Calculated properties

When W₃Co₂Cu₃ (space group #189) (in the Ti₃Co₂Cu₃ lattice) is calculated with MS1 (remark: doubtful: the average over energy may be far from the value at the Fermi level itself, and can even change the other way), the D(E) averaged from about 0.2 eV below to about 0.2 eV above EF is 0.782 states/eV per atom.

We ran DFT (PBEsol) on CrRhNi6 (space group Fmmm) and found that its lattice parameter along the a axis is 4.977 Å, its b lattice parameter is 7.065 Å, its c is 9.897 Å, its volumetric mass density is 9.678 g/cm3 and its average nearest-neighbor distance is 2.447 Å.

When reidite (zirconium silicate) (at 12 GPa) is calculated with DFT (PBEsol), the theoretical direct gap Eg,dir is 4.462 eV.

When ordered Ga₀.₇₅Al₀.₂₅N (space group #156) (uniaxial ε_[0001] = +1.6%, ε⊥ = 0) is calculated with HSE06@PBE, the theoretical energy gap is 3.4 eV. Experiment gives Ga0.75Al0.25N (alloy, P63mc) a band gap of 3.95 eV (film, 106 nm, 300 K, spectroscopic ellipsometry).

When Al₃GaS₄F₄ (space group #156) is calculated with SevenNet-0+D3(BJ) (machine-learned potential), the cell volume per atom is 20 Å^3/atom.

When NpPd₂Si₂ (space group #139) ((110) in-plane biaxial strain of +3.6%) is calculated with DFT (PBEsol) (remark: not the ground state), the net magnetic moment μ is 0.8 μB/atom.

When TiNi₃Si₂ (space group #12) is calculated with HISS, the theoretical energy gap is 0.0 eV.

When MAX-phase V₂GaC is calculated with hybrid DFT (HSE06), the formation energy from the elements is -0.6 eV atom⁻¹.

When an isolated sheet of As₅P is calculated with DFT (r2SCAN) (remark: doubtful: it relaxed to a cell whose proportions differ from the given one's by over 8%), the theoretical direct gap Eg,dir is 1.050 eV.

When ordered PbI₁.₅Br₀.₅ (space group #164) is calculated with r2SCAN-L, the cell volume per atom is 37 Å^3/atom.

When BaZrTi₂O₇ (space group #5) is calculated with AM05 (remark: doubtful), the orientationally averaged effective hole mass (harmonic average) is 3.443 mₑ.

When MoRu₅ (space group #65) ((001) in-plane biaxial strain of -1%) is calculated with DFT (PBEsol), the D(E) averaged from about 0.2 eV below to about 0.2 eV above EF is 1.070 states/eV per atom, the total energy per atom referenced to zero strain is 4.350 meV per atom and the average of the two in-plane principal stresses (tension taken as positive) is -4.720 GPa.